First-principles data

Crystal & Symmetry & Method & Remark & Volume [Å³/atom] & experimental value \\
\hline
tetragonal LiRbO & No. 129 & DFT (PBEsol) & doubtful & 16.2 & LiRbO (Pnma): volume = 17.11 Å³/atom (diffraction) \\
rhombohedral carbon & No. 166 & GFN1-xTB (tight binding) & - & 8.6 & C (Fd-3m): volume = 5.67 Å³/atom (303 K, diffraction) \\